When Ba2ZnH6 (Fm-3m, no. 225) is calculated with HSE06 hybrid DFT, the calculated band gap is 2.8 eV. We ran DD-r2SCANH with spin-orbit coupling on ilmenite AgSbO3 (R-3, no. 148) and found that its calculated band gap is 2.6 eV. When it is measured, the optical gap is 2.5 eV (at room temperature, by spectroscopic ellipsometry, on a pressed pellet). When pyrophanite (MnTiO3) (R-3) is calculated with HSE06 hybrid DFT, the calculated band gap is 3.7 eV. When Ti2ON2 (C2/c) is calculated with HSE06 hybrid DFT, the calculated band gap is 2.1 eV. We ran HSE06 hybrid DFT on Bi6O7Se2 (C2) and found that its calculated band gap is 1.6 eV. We ran HSE06 hybrid DFT on Ba2ScO3F (I4mm, no. 107) and found that its calculated band gap is 5.0 eV. When AgCuI2 (I-42d, no. 122) is calculated with r2SCAN+rVV10, the calculated band gap is 1.4 eV. When Nb4MoC5 (I4/m, no. 87) is calculated with DFT (PBE), the calculated band gap is 0.0 eV. We ran DD-r2SCANH on LiAlSiO4 (Pc) and found that its calculated band gap is 9.6 eV. We ran DD-r2SCANH with spin-orbit coupling on LaAgOSe (P4/nmm, no. 129) and found that its calculated band gap is 2.4 eV. When LiCaAsO4 (I-4, no. 82) is calculated with r2SCAN meta-GGA, the calculated band gap is 5.0 eV. We ran HSE06 hybrid DFT on MgFe2O3 (P-3m1) and found that its calculated band gap is 2.8 eV.